DFT results

[r2SCAN] WRh₃ (P6₃/mmc), (202̄1)-oriented surface: surface energy γ = 2.82 J m⁻²
[r2SCAN] FeCoB₈ (Pmn2₁): magnetization M = 0.15 Bohr magnetons per atom
[HSEsol] Mg₃(PO₄)₂ (P2₁/c): formation energy = -2.79 eV per atom; vs measured: Mg3(PO4)2 (farringtonite, P21/c): formation enthalpy = -3745.1 kJ/mol (298.15 K)
[HSE06] Tl₂GeO₃ (C2/c): formation energy = -1.20 eV per atom
[r2SCAN] ordered Ge₀.₅Si₀.₅O₂ (P3₁21): modulus of rigidity = 35 GPa, Young's modulus (Y) = 83 GPa
[r2SCAN+rVV10] Yb₆Ga₂As₂Se₅ (R3̄m): D_calc = 8.11 g/cc, signed distance to the hull of all other phases (positive above) = 38 meV per atom, E_coh = 4.39 eV per atom, density of states at the Fermi energy = 0.34 per eV per atom
[r2SCAN+rVV10] Li2BeGeSe4 (Pmn21): bulk modulus K = 43 GPa
[r2SCAN+U] Y₆GeV₅O₂₄ (P1̄): bulk modulus K = 139 GPa
[r2SCAN+rVV10] BiInS₃ (P321), (0001)-oriented surface: ionization potential = 6.74 eV
[PET-MAD, on structures that it relaxed and DFT didn't] Ni25RhPt5AuGe30BAs (Pm), (011) surface (remark: on the Ge6BAs side of (011), O next to B, H to Ni and Pt): MLIP energy of adjacent coadsorbed H₂O fragments (MLIP-relaxed structures) = -1.46 eV
[the study of a defect in DD-RSH-CAM (with r2SCAN's lattice and size correction)] SrSiO₃ (P1̄), substitutional nitrogen on the oxygen site (NO): DD-RSH-CAM donor ionization energy = 5.71 eV, defect acceptor level above the VBM (DD-RSH-CAM) = 4.32 eV, distance of the deepest charge transition level from the closer band edge, calculated with DD-RSH-CAM = 4.24 eV
[a hybrid's calculation of manganese's light (HSE06 ΔSCF on r2SCAN+U's structure, scaled to measurement)] Ca₅Mg₄(AsO₄)₆ (I4₁22), ion: Mn2+, site: Mg: Mn²⁺ emission energy = 1.82 eV
[r2SCAN+rVV10] CoTe₃ (Im3̄), (1 0 0)-oriented surface: surface energy γ = 0.30 J m⁻²
[r2SCAN+rVV10] KAgZrTe2S (P21/m): computed energy band gap = 0.18 eV
[r2SCAN] CsRb₅BaBi₄Zr₄O₁₈ (P2/m): bulk modulus K = 41 GPa
[r2SCAN+rVV10, averaged at 300 K] ordered In₀.₂₅Ga₀.₇₅BO₃ (C2/c): mean hole effective mass m_h* = 5.20 m_e
[r2SCAN+rVV10] Ga₇P₇H₃Cl₃ (Pmn2₁): formation energy = -0.60 eV per atom
[r2SCAN+U+rVV10] TlFe(BO₃)(NO₃) (R3), (0001)-oriented surface: surface energy γ = 0.24 J m⁻²
[r2SCAN+D4] Bi₂Po₃ (C2/m): formation energy = -0.14 eV per atom
[r2SCAN] Mg₁₂Zn₇Al₂ (P3̄): magnetization M = 0.00 Bohr magnetons per atom
[QSGW with the vertex] SbSe2 (C2/m): fundamental gap from vertex-corrected quasiparticle self-consistent GW = 1.23 eV, smallest direct gap in vertex-corrected quasiparticle self-consistent GW = 1.34 eV
[r2SCAN] Be₄Al₂O₇ (C222₁): formation energy = -2.92 eV per atom
[HSE06] PtPb2Bi2 (P4bm): computed energy band gap = 0.00 eV
[r2SCAN] Ba2CBi (I-42d), (110) surface: ΔE_ads of undissociated NH₃ at the r²SCAN level = -0.88 eV
[r2SCAN] Zr₃SiC₂ (P6₃/mmc): formation energy = -0.92 eV per atom
[DD-r2SCANH with spin-orbit coupling] Be₂Sn₃Se₃S₃Cl₄ (P1̄): E_g^dir − E_g (DD-r2SCANH) = 0.13 eV
[DD-RSH-CAM with spin-orbit coupling] ordered Sc₂Te₀.₅S₂.₅ (C2): computed DD-RSH-CAM direct–fundamental gap difference E_g,dir − E_g = 0.24 eV
[HSE06+D3] HfSnS₄ (P2/m): formation energy = -1.08 eV per atom
[r2SCAN] Nb3IrAl2 (P6/mmm), (20-21) surface: surface energy γ = 2.23 J m⁻²
[r2SCAN+rVV10] Na2LiSn3N3 (P31m): D_calc = 4.96 g/cc, signed distance to the hull of all other phases (positive above) = 24 meV per atom, E_coh = 3.43 eV per atom
[r2SCAN] ScZrTe2 (P-3m1) (remark: the magnetic order is undecided): highest magnetic moment on any atom = 0.20 μB, spontaneous magnetization = 0.00 T, spin polarization ratio at the Fermi energy (absolute value) = 0.00 %, FM stabilisation energy against the most favourable competing order = -1 meV per magnetic atom
[r2SCAN] La₆TcO₁₂ (R3̄), (213̄1)-oriented surface: ionization potential = 4.23 eV